Crystal  Space group  Case  Method  Result  measured
Fe3CrO6  C2  -  r2SCAN+U  enthalpy of formation -1.8 eV/atom  -
vacancy-ordered double perovskite cesium hexaiodoplatinate  -  -  HSE06, on r2SCAN+rVV10's cells  dE_g/dP (HSE06) -208.7 meV per GPa; HSE06 band gap volume deformation potential 3.03 eV  -
Ni2O11Sr4V2  R-3m  -  r2SCAN+U  enthalpy of formation -2.6 eV/atom  -
PtV2  Pnma  ISPIN = 1  PBE  computed band gap 0.0 eV  -
KMn2O6Yb  Cmmm  -  r2SCAN  enthalpy of formation -2.3 eV/atom  -
Fe3Li4O8  P1  -  r2SCAN+U  maximum on-site magnetic moment 3.85 μ_B; spontaneous magnetization 0.00 T; energy by which FM order is favored over the best competing order -43 meV per magnetic atom  -
TiVBN  Cmcm  -  r2SCAN  ρ_calc 5.53 g cm⁻³; energy above the lowest-energy combination of other phases 43 meV atom⁻¹; cohesive energy of the solid 6.47 eV/atom; DOS(EF) 0.50 per eV per atom  -
AgBrF8Rb2  Immm  -  r2SCAN  ρ_calc 4.25 g cm⁻³; energy above the lowest-energy combination of other phases 2 meV atom⁻¹; cohesive energy of the solid 2.89 eV/atom  -
AgPtTe4  P-3m1  -  r2SCAN+rVV10  shear elastic modulus 24 GPa; Young modulus 66 GPa  -
CoPTa  Pnma  -  r2SCAN  ρ_calc 11.97 g cm⁻³; energy above the lowest-energy combination of other phases -69 meV atom⁻¹; cohesive energy of the solid 6.16 eV/atom; DOS(EF) 0.43 per eV per atom  -
AuCu3-type Sn3Y  -  -  r2SCAN  net spin moment 0.0 μ_B/atom  -
BaTiO3  P63/mmc  -  r2SCAN+rVV10  average volume per atom 13 Å^3/atom  BaTiO3 (R3m): volume 12.83 Å³/atom (diffraction)
LiHgReO4  F-43m  -  r2SCAN  enthalpy of formation -1.7 eV/atom  -
Pt2ScSn2  P-3m1  -  r2SCAN  ρ_calc 10.68 g cm⁻³; energy above the lowest-energy combination of other phases 124 meV atom⁻¹; cohesive energy of the solid 5.17 eV/atom; DOS(EF) 0.56 per eV per atom  -
Cl6CuK2Mn  P4/mnc  -  r2SCAN+U+rVV10  ρ_calc 2.91 g cm⁻³; energy above the lowest-energy combination of other phases 9 meV atom⁻¹  -
BBe2BrO3  R32  -  r2SCAN+rVV10  ρ_calc 2.79 g cm⁻³; energy above the lowest-energy combination of other phases -44 meV atom⁻¹; cohesive energy of the solid 5.96 eV/atom  -